Computed values

Calculations on TiZrHf$_{2}$O$_{8}$ [P$\bar{4}$2m, tetragonal] with DFT-PBE yield a static dielectric constant of 32.2.
With DFT-PBEsol, we obtain for the L12 Pd$_{3}$Fe (111) surface [Pm$\bar{3}$m, cubic] (d$_{slab}$ = 6.6 Å) a mean distance to the nearest neighbour of 2.652 Å, a distance between the film's outermost nuclei of 4.412 Å and a shortest distance between two atoms of 2.620 Å.
With revPBE, we obtain for the (001) surface of TiVSi4 [P2/c] (6.1 Å film) a density of states within about 0.2 eV of the Fermi level of 0.613 states/eV per atom, a spin polarisation near the Fermi level of 15.40 % and a largest spin moment on one atom of 1.360 μB.
Calculations on an atomically thin sheet of BiAuAsBr [R3m, rhombohedral] (number of layers: 3) with revPBE+D3(BJ) yield a density of states within about 0.2 eV of the Fermi level of 0.147 states/eV per atom.
With rev-vdW-DF2, we obtain for a neutral vanadium antisite on the W site (site 2 of 3) in VW$_{3}$S$_{8}$ [Pmm2, orthorhombic] (calculated in a cell of 24 atoms) (remark: doubtful) a density of states within about 0.4 eV of the Fermi level of 0.354 states/eV per atom.
With DFT-PBE, we obtain for the NbSiC$_{2}$ (11$\bar{2}$0) surface [R3m, rhombohedral] (d$_{slab}$ = 4.8 Å) (remark: doubtful: it includes the strain energy of another functional's geometry) a surface energy of 1.80 J/m2.
Calculations on In2GaSe3 [P1] with PBE+D3(BJ) yield a calculated smallest direct gap of 0.430 eV.
Calculations on Co [Fd$\bar{3}$m, cubic] with DFT-PBE yield a density of states within about 0.2 eV of the Fermi level of 1.157 states/eV per atom, a spin polarisation near the Fermi level of -74.82 % and a largest spin moment on one atom of 1.811 μB. Measurements on Co (P63/mmc) find an ordered moment of 1.71 μB (powder, for Co).